Calculated properties

Within r2SCAN+U, beta-vanadyl phosphate is found to have a density of 3.23 g/cm³ and an energy above competing phases of -64 meV/atom.
CsCuScTe<sub>3</sub> (Cmcm) was studied in r2SCAN meta-GGA, where its ratio of the second-greatest to the greatest of the three principal plasma energies equals 0.84, its share of sunlight that a flat surface absorbs equals 69 %, its plasmonic quality −ε1/ε2 at 1550 nm equals 0.86, its reflectance at 1550 nm equals 59 % and its contrast of the reflectance between polarisations at 1550 nm equals 56 points.
BaS2 (C2/c) was studied in r2SCAN meta-GGA, where its calculated band gap equals 1.9 eV. When BaS2 (C2/c) is measured, the band gap is 2.72 eV (nanostructure, diffuse reflectance).
As<sub>4</sub>BCuGeSi (I-4) was studied in r2SCAN meta-GGA, where its shear modulus equals 60 GPa and its Young's modulus equals 147 GPa.
Within r2SCAN meta-GGA, KNa<sub>2</sub>O<sub>4</sub>P (P2<sub>1</sub>/c) is found to have a static permittivity of 7.
CrLu<sub>2</sub>O<sub>8</sub>Th (P-42m) was studied in r2SCAN meta-GGA, where its density equals 7.94 g/cm³, its energy above competing phases equals 16 meV/atom and its cohesive energy equals 6.66 eV/atom.
Within r2SCAN meta-GGA, BaWO3F2 (Pbcm) is found to have a density of 5.96 g/cm³, an energy above competing phases of 37 meV/atom and a cohesive energy of 5.99 eV/atom.
Within Meep, on r2SCAN+U with the gap of HSE06, monoclinic tungsten dioxide (P2<sub>1</sub>/c) is found to have a wire-grid extinction ratio at 365 nm of 14.2 dB and a wire-grid transmittance at 365 nm of 74 %.